Formula, Space group, System, Method, Remark, Result, experiment
MgHgO2, R-3m, at 8 GPa, r²SCAN, -, lowest optical-branch frequency at the BZ center (negative for an imaginary mode) 125.8 1/cm, -
tetragonal PbCl4 (plumbic chloride), I-42m, external pressure of 3 GPa, r²SCAN+D3(BJ), -, atomic volume 25.7 Å³ per atom, "PbCl4 (C2/c) at ambient pressure: volume 30.40 Å³/atom (150 K, diffraction)"
ZrMoN2, Amm2, -, HSE, -, average DOS within approximately ±0.2 eV of the Fermi level 0.169 states/eV per atom, -
Sr2MnO2Cl2, I4/mmm, -, r²SCAN, -, lattice constant a 4.153 Å; lattice constant c 15.13 Å; ρ 4.238 g cm⁻³; mean NN distance 2.433 Å; minimum first-shell distance around Mn 2.076 Å; d_max from Mn to its first coordination shell 2.076 Å, "a = 4.097, c = 14.994 Å (295 K, synchrotron powder XRD)"
hexagonal gadolinium(III) oxide, -, "[1-100], [0001] shear strain component = +1.12%", PBEsol+SOC, -, largest single-site spin moment (m_max) 6.736 μ_B; maximum absolute m_orb over all atomic sites 0.016 μ_B, -
monoclinic PbCa2SrTe2Se2, P2/m, -, r²SCAN-L, -, formation energy -1.63 eV atom⁻¹, -
orthorhombic WZr3, Immm, -, GGA-PBEsol, -, average DOS within approximately ±0.2 eV of the Fermi level 1.167 states/eV per atom; mean magnitude of the group velocity on the Fermi surface 3.683 10⁵ m/s; isotropically averaged Drude plasma energy 5.185 eV; direction-averaged resistivity scaling figure of merit (ρ0λ) 8.328 10⁻¹⁶ Ω m², -
tetragonal RhMo2, I4/mmm, -, vdW-DF2, -, average DOS within approximately ±0.2 eV of the Fermi level 0.623 states/eV per atom; mean magnitude of the group velocity on the Fermi surface 5.337 10⁵ m/s; isotropically averaged Drude plasma energy 5.929 eV; free-carrier plasma energy in the ab plane 6.220 eV; c-axis unscreened plasma energy 5.300 eV; direction-averaged resistivity scaling figure of merit (ρ0λ) 9.989 10⁻¹⁶ Ω m², -
Mo2PtNi, Pmmm, -, DFT-LDA, -, atomic volume 13.7 Å³ per atom, -
cubic ZnCuRhY, F-43m, fixed YRhPdZn cell, OFR2, -, average DOS within approximately ±0.2 eV of the Fermi level 0.573 states/eV per atom; mean magnitude of the group velocity on the Fermi surface 5.599 10⁵ m/s, -
antifluorite dilithium sulfide, -, -, r²SCAN, -, atomic volume 15.3 Å³ per atom, volume 15.62 Å³/atom (diffraction)
Ga2Al3As4Bi, R3m, -, PET-OMat-S (machine-learned potential), -, lowest optical-branch frequency at the BZ center (negative for an imaginary mode) 32.46 1/cm; mean phonon thermal conductivity κph at a temperature of 300 K 11.46 W/m·K; phonon thermal conductivity perpendicular to the c-axis at 300 K 14.87 W/m·K; lattice thermal conductivity κL along c at 300 K 4.652 W/m·K; mean κ_lat of the monoisotopic crystal at T = 300 K 11.56 W/m·K, -
Cu3Au-type PbPt3, -, -, rVV10, -, atomic volume 18.3 Å³ per atom, volume 16.71 Å³/atom (diffraction)
cubic ScKFr2I6, Fm-3m, -, GGA-PBEsol, -, mean high-frequency relative permittivity 3.741; long-wavelength index of refraction (isotropic average) 1.934; double refraction (ne − no) 0.000, -
tetragonal GaPt2Zr2P, I-42d, -, GGA-PBEsol, -, lowest optical-branch frequency at the BZ center (negative for an imaginary mode) 82.20 1/cm, -
rhombohedral SnAu2Sb, R3m, -, MACE-MPA-0 (machine-learned potential), -, atomic volume 24.5 Å³ per atom, -
orthorhombic Ti2BiLiO6, Pmm2, -, GGA-PBEsol, without LO-TO splitting, highest Γ-point phonon frequency 795 1/cm, -
rhombohedral In5As4Sb, R3m, -, HISS+SOC, -, calculated E_gap 0.00 eV, -
Zn4SSe2Te, Cm, -, SevenNet-0 (machine-learned potential), -, "arithmetic mean of the Voigt and Reuss shear moduli 19.18 GPa; Young's modulus (Voigt–Reuss–Hill average) 51.63 GPa; VRH Poisson's ratio 0.346; speed of sound (longitudinal, polycrystalline) 4.048 km/s; speed of sound (shear waves, polycrystal) 1.963 km/s; θD^el 227.2 K", -
orthorhombic CdSiPAs, I212121, -, DFT-LDA, -, atomic volume 21.7 Å³ per atom, -
monoclinic Ga4InAs3NSb, Cm, -, r²SCAN, -, energy relative to the composition-weighted average of InGa4As4Sb and InGa4N4Sb in their Cm forms 39.10 meV per atom, -
orthorhombic AlIn4P4As, Imm2, -, PBEsol+D3(BJ), doubtful: it includes the strain energy of another functional's geometry, formation energy -0.19 eV atom⁻¹, -
trigonal Li2SnF6 (lithium hexafluorostannate), P-31m, -, revTPSS, -, formation energy -2.76 eV atom⁻¹, -
orthorhombic AlIn5Sb6, Pmm2, -, r²SCAN0, -, calculated minimum direct energy gap 1.293 eV, -